Calculated properties

We ran r2SCAN+rVV10+SOC on In substituting for Sn in Zr5Sn3C [P63/mcm] (1 in 12) (remark: doubtful: it includes the strain energy of another functional's geometry) and found that its substitutional energy is 0.65 eV.

When a (001) film of Ca2In2Bi3 (about 10 Å thick ({0001} on the underlying hexagonal axes), with Ga for the outermost In) is calculated with DFT-PBEsol, the average nearest-neighbor distance ⟨d_NN⟩ is 3.022 angstrom, the vertical height h between the lowest and highest atoms is 7.662 angstrom and the distance from a substituent to the closest unsubstituted atom of the slab is 2.948 angstrom.

When the (110) face of orthorhombic Ir₃CoSi₂ [Pmc2₁] (3.5 Å slab) is calculated with DFT-r2SCAN, the net magnetization is 0.49 μB per atom.

We ran rVV10 on a sheet of Mn2CoO6 [P-31m] (2 layers) and found that its N(E) within ~0.2 eV of E_F is 0.555 states/eV per atom, its spin polarisation in the vicinity of the Fermi level is -18.87 % and its maximum spin magnetic moment on a single atom is 2.522 μ_B.

We ran BLYP on orthorhombic BaSrZrS₂Te₂ [Cmcm] (remark: doubtful: it includes the strain energy of another functional's geometry) and found that its energy relative to the composition-weighted average of Ba₂ZrS₂Te₂ and Sr₂ZrS₂Te₂ in their I4/mmm forms is 4.840 meV/atom.

We ran DFT-HSE06 on the (110) face of tetragonal TaNb₄CN₄ [I4mm] (6.6 Å slab) (remark: doubtful: the k-mesh, or the interpolation on it, may be too coarse) and found that its work function is 2.77 eV.

When the (100) face of tetragonal PbSnSe₂ [P4/nmm] (8.5 Å slab) is calculated with DFT-HSE06, the E_vac − E_VBM is 4.67 eV.

When the neutral Ge_Ag defect in tetragonal BaMg₂AgGe [I4mm] (25-atom host supercell, chemical potentials taken from the elemental phases) is calculated with vdW-DF-cx (remark: doubtful: it includes the strain energy of another functional's geometry), the ΔE_f is -0.83 eV.

We ran DFT-r2SCAN on the P_Se defect (site 1 of 4) in a sheet of ordered Hf₀.₅Zr₀.₅SSe (site fraction 1/12) and found that its lattice parameter a is 3.719 angstrom, its lattice parameter b is 12.86 angstrom, its vertical height h between the lowest and highest atoms is 3.246 angstrom, its ⟨d_NN⟩ (dopant site, 3-fold coordination) is 2.546 angstrom and its areal strain based on area per atom is -0.819 %.

When a neutral Se vacancy (site 2 of 4) in CdHg4SSe4 [Imm2] (30-atom cell, from the pure elements) is calculated with r2SCAN+D4, the ΔE_f is 1.95 eV.

When a (101̄0) surface slab of CsBr (cesium bromide) (≈13 Å thick, Cs → Tl substitution at the outermost Cs sites) is calculated with HSEsol, the calculated E_g (direct) is 4.537 eV.

We ran SOGGA on the (001) surface of CdO [Fm-3m] (7.1 Å film) (remark: doubtful) and found that its work function is 4.89 eV.

We ran MACE-MPA-0 (machine-learned potential) on monoclinic ordered Cs₀.₅Rb₁.₅Te₀.₅S₀.₅Se₂ [Cm] and found that its speed of sound (shear waves, polycrystal) is 1.291 km s⁻¹ and its Debye temperature from elastic constants is 127.3 K.

We ran HISS on the (010) surface of LaPdZn2Si [Imm2] (8.6 Å film) (remark: doubtful) and found that its N(E) within ~0.2 eV of E_F is 0.394 states/eV per atom.

When the (010) face of monoclinic MgSn₅Te₆ [C2/m] (6.6 Å slab) is calculated with rVV10, the work function is 4.59 eV.

We ran DFT-r2SCAN on the (001) surface of FeCoNi [Pnma] (14.9 Å film) (remark: doubtful: the cells may differ in a second way, such as a distortion that only some of them made, so their differences needn't come from the stated change) and found that its surface energy is 2.09 J/m².

We ran mBJ on the neutral Vac_Li defect (site 3 of 5) in monoclinic Li₈TeSe₃O₁₆ [P2] (supercell size: 28 atoms) (remark: doubtful: the cell, or its vacuum, may be too small for this result) and found that its maximum spin magnetic moment on a single atom is 0.498 μ_B.

When the Se_Cd defect in chalcopyrite cadmium tin arsenide (site fraction 1/8) is calculated with DFT-r2SCAN (remark: doubtful), the total magnetic moment per cell is 0.000 μ_B and the maximum spin magnetic moment on a single atom is 0.000 μ_B.

We ran DFT-r2SCAN on a neutral Pd interstitial in Pd3S8 [R-3] (33-atom cell) and found that its maximum host-atom displacement is 0.059 angstrom.

When orthorhombic HMgOF [Pmn2₁] is calculated with SevenNet-0+D3(BJ) (machine-learned potential), the cell volume per atom is 8.8 Å^3/atom. When HMgOF (Pnma) is measured, the volume is 9.10 Å³/atom (diffraction).

We ran DFT-r2SCAN on monoclinic TaNbWCo₉ [C2] and found that its lattice parameter a is 5.070 angstrom, its lattice parameter b is 15.22 angstrom and its c lattice constant is 3.586 angstrom.

When tetragonal Ca₄Co₄BC₃ [I4mm] is calculated with DFT-PBEsol, the N(E) within ~0.4 eV of E_F is 0.487 states/eV per atom and the energy relative to the composition-weighted average of CaCoC and CaCoB in their P4/nmm forms is 3.158 meV/atom.

When the As_Se defect in monoclinic CsGaSe₂ [C2/c] (site fraction 1/16) is calculated with sX-LDA, the calculated maximum bandgap in the neighbourhood of the Fermi energy is 1.379 eV, the calculated occupied-unoccupied gap is 1.250 eV, the total magnetic moment per cell is 1 μ_B and the maximum spin magnetic moment on a single atom is 0.420 μ_B.

When MgHgTe2 [I-42d] is calculated with N12, the bulk modulus is 36 GPa.

We ran DFT-PBEsol on the Ta_Nb defect in tetragonal TiNbAl₂ [P4/mmm] (site fraction 1/8) and found that its substitutional energy is 0.21 eV.

When Cl substituting for O in LaVO4 [I41/a] (12.5% Cl) is calculated with TASK, the calculated occupied-unoccupied gap is 1.005 eV.

When triclinic H₂CuFe₂As₂O₁₀ [P1̄] is calculated with r2SCAN+rVV10 (remark: not the ground state), the maximum spin magnetic moment on a single atom is 4.032 μ_B.

We ran DFT-HSE06 on the (110) face of tetragonal Pt₅Pd [P4/mmm] (5.9 Å slab) (remark: doubtful: it includes the strain energy of another functional's geometry) and found that its surface energy is 1.93 J/m².

When CsCl-type ruthenium monosilicide is calculated with BEEF-vdW, the N(E) within ~0.4 eV of E_F is 0.167 states/eV per atom.

When the Pt_Al defect in H-phase Ti₂AlN (12.5% Pt-doped) is calculated with DFT-r2SCAN, the N(E) within ~0.4 eV of E_F is 0.425 states/eV per atom.

We ran DFT-PBEsol on Zr3Fe2Cu [P4/mmm] and found that its cell volume per atom is 15.8 Å^3/atom.

When orthorhombic Ti₆WCo₅ [Immm] is calculated with DFT-r2SCAN, the net magnetization is 0.26 μB per atom.